Calculated properties

With DFT-PBEsol, we obtain for NaLiCuAs [Ama2] a Debye temperature (elastic) of 282.1 K and a Γ-point frequency of the computational cell's topmost phonon branch of 312.0 cm⁻¹.

With MS2, we obtain for Ga2MgCa [Fm-3m, #225] a volume of 21.2 Å³ per atom.

With DFT-PBEsol, we obtain for Ti3RhPt2 [P4/mmm] an elastic constant C33 of 345.9 GPa, an elastic constant C44 of 87.97 GPa, a Poisson's ratio (Voigt–Reuss–Hill average) of 0.341, a vL (polycrystal) of 5.160 km/s, a transverse elastic wave velocity in the polycrystal of 2.532 km/s and a Debye temperature (elastic) of 344.8 K.

With hybrid DFT (HSE06), we obtain for the (110) surface of VN [I41md] (5.6 Å film) an EA of 2.61 eV.

With DFT (r2SCAN), we obtain for the neutral Ti_Ru defect in ZnRhRuTi [P4mm, #99] (simulation box of 32 atoms) an average outward relaxation of the first-neighbor shell around the defect of 0.015 Å and a maximum atomic displacement in the host lattice of 0.138 Å.

With optB88-vdW, we obtain for the (10-10) surface of BaRh2In [P63/mmc] (12.0 Å film) an electronic DOS in a window of about ±0.2 eV centered on the Fermi energy of 0.718 states/eV per atom.

With r2SCAN+rVV10, we obtain for the N_O defect (2-fold site) in hexagonal LiKSO4 (1 out of 24) a cell spin magnetic moment of 1 μ_B and a largest on-site spin moment of 0.485 μ_B.

With r2SCAN+D3(BJ)-ATM, we obtain for the O_Cl defect in Ba2NCl [R-3m, #166] (dopant: O, 14.3%) a cell spin magnetic moment of 1 μ_B and a largest on-site spin moment of 0.186 μ_B.

Calculations on Ti substituting for Ge in α-GeTe [R3m] (1 in 16) with DFT (r2SCAN) yield a cell spin magnetic moment of 2 μ_B.

Calculations on the neutral Ta_V defect in Mo2W4VTa [P-4m2, #115] (32-atom simulation cell, with respect to the elemental phases) with hybrid DFT (HSE06) (remark: doubtful: it includes the strain energy of another functional's geometry) yield a formation energy of -0.11 eV.

Calculations on the neutral Se_Pb defect (site 1 of 4) in Pb8S4SeTe3 [P-1, #2] (32-atom simulation cell, with respect to the elemental phases) with AM05 (remark: doubtful: it includes the strain energy of another functional's geometry) yield a formation energy of 2.20 eV.

Calculations on delta-GaSe [P63mc] with r2SCAN+D3(BJ) yield a calculated largest eigenvalue gap in the neighborhood of the Fermi level of 1.480 eV and a calculated electronic gap between occupied and empty levels of 1.480 eV. Experiment gives GaSe (P63mc) a band gap of 3.5 eV (film, 1 layer, 77 K, scanning tunnelling spectroscopy).

With hybrid DFT (HSE06), we obtain for a (100) slab of Rb4OBr2 [I4/mmm, #139] (8.1-Å-thick slab) a calculated direct band gap of 1.484 eV.

Calculations on a (11-20) slab of Zn4BeS3Te2 [R3m, #160] (5.9-Å-thick slab) with HSE12s yield an IP of 6.02 eV.

With DFT (r2SCAN), we obtain for InGa5Sb3Bi2As [Pmm2] a volume of 29.8 Å³ per atom.

Calculations on a nanosheet of PtSnS2Se2 [C2/m, #12] (2-layer slab) with rev-vdW-DF2 yield a calculated energy band gap of 0.61 eV.

Calculations on Mn3O4 [I4_1/a, #88] with PBEsol+DMFT yield a highest long-lived on-site d-electron moment in the paramagnetic (PM) phase of 4.809 μ_B and a largest instantaneous d-shell magnetic moment of 4.829 μ_B.

Calculations on PdS2 [Pnnm, #58] with hybrid DFT (HSE06) yield a calculated energy band gap of 0.00 eV. As measured, PdS2 (Pbca) has a band gap of 0.8 eV (powder, upper end of quoted experimental range 0.7-0.8 eV).

Calculations on Y6Pt13Ga4 [Im-3m] with HSE03 yield an electronic DOS in a window of about ±0.4 eV centered on the Fermi energy of 0.307 states/eV per atom.

With DFT (LDA), we obtain for Ge-site vanadium in Ge2As2Te5 [P-3m1, #164] (1 out of 8) (remark: doubtful: it includes the strain energy of another functional's geometry) a substitutional energy of 0.62 eV.

With MACE-MPA-0 (machine-learned potential), we obtain for SnSr2BaO [P4/mmm, #123] a bulk modulus B0 of 44 GPa.

With DFT (r2SCAN), we obtain for a (001) slab of SnAg5Sc6 (approx. thickness: 7 Å, orientation: {110} (parent cubic basis)) a vacuum work function of 3.71 eV.

With r2SCAN+D3(BJ), we obtain for a nanosheet of VOF2 [Imm2, #44] (1-layer) a largest on-site spin moment of 1.078 μ_B.

With DFT (r2SCAN), we obtain for the neutral Pt_Rh defect in Rh2Pt2Ca3Ge4 [Immm, #71] (33-atom simulation cell, with respect to the elemental phases) a formation energy of 0.00 eV.

Calculations on the Ba_Sr defect in Zn2Ca2Sr [C2/m, #12] (1 out of 5) with DFT-PBEsol yield a substitutional energy of 0.06 eV.

With r2SCAN+D3(BJ), we obtain for Sb substituting for Sn in ZrSnS2Se2 [P-3m1] (1 in 4) a substitutional energy of 1.19 eV.

Calculations on I substituting for Cl in Ag2ClBr [I-42d] (1 in 8) with DFT-PBEsol yield a substitutional energy of 0.12 eV.

With hybrid DFT (HSE06), we obtain for the neutral Nb_i defect in NbTaY6O14 [C2/m, #12] (simulation box of 44 atoms) a maximum atomic displacement in the host lattice of 0.402 Å.

Calculations on a (010) slab of YLuO4 [Cm, #8] (3.6-Å-thick slab) with hybrid DFT (HSE06) yield an EA of 1.63 eV.

Calculations on the As_N defect in Li8N2Te [I4_1md, #109] (1 out of 8) with optB88-vdW (remark: doubtful: it includes the strain energy of another functional's geometry) yield a substitutional energy of 0.25 eV.

With hybrid DFT (HSE06), we obtain for the In_Zn defect in ZnFeO3 [R-3, #148] (1 out of 8) a cell spin magnetic moment of 27 μ_B and a largest on-site spin moment of 4.195 μ_B.

With DFT (r2SCAN), we obtain for AlTaF5 [C2/m, #12] (remark: doubtful: a label or description may not fit the structure that was computed) a unit-cell edge length a of 7.711 Å and a unit-cell edge length c of 3.642 Å.